Calculated properties

wurtzite indium antimonide [P63mc] was studied in DFT (LDA) (remark: without LO-TO splitting), where its top optical phonon equals 182 cm⁻¹. Experimentally, InSb (zinc blende, F-43m) has a highest zone-centre phonon of 180 cm⁻¹ (Raman spectroscopy).
Within SevenNet-0 (machine-learned potential), MgZn2-type Os2Zr (under an applied pressure of 4.5 GPa) is found to have a volume of 16.8 Å³ per atom. As measured, Os2Zr (P63/mmc) at ambient pressure has a volume of 16.57 Å³/atom (diffraction).
HfO8SiSn2 [Pmmm] (ε_biax = +1% in the (001) plane) was studied in DFT-r2SCAN, where its volume equals 11.4 Å³ per atom.
MgMnGe [P4/nmm] (-1.5% uniaxial strain along [001]) was studied in DFT-PBE, where its mean transverse strain equals 0.339 %.